Simulation summary

Calculations on In substituting for Ga in NiGaAlO4 (Imma) (1 in 4) with hybrid DFT (HSE06) (remark: not the ground state) yield a calculated maximum gap around the Fermi energy of 3.318 eV, a calculated energy separation between the highest filled and lowest empty states of 3.318 eV, a net magnetic moment of the simulation cell (spin only) of 8 μB and a highest spin moment of any atom of 1.720 μB. Calculations on BIr (Pnma) with DFT (r2SCAN) (remark: doubtful: it includes the strain energy of another functional's geometry) yield a formation energy from the elements of -0.26 eV/atom. Calculations on AgBiNi6 (P4/mmm) with WC (remark: doubtful) yield a magnetic moment of 0.12 Bohr magnetons per atom. Calculations on tin on the tantalum site (Sn_Ta) in trirutile MgO6Ta2 (site fraction 1/8) with hybrid DFT (HSE06) yield a calculated maximum gap around the Fermi energy of 4.394 eV and a calculated energy separation between the highest filled and lowest empty states of 0.000 eV. In experiments on undoped MgO6Ta2 (P42/mnm), the band gap is 4.28 eV (absorption edge in optical transmission).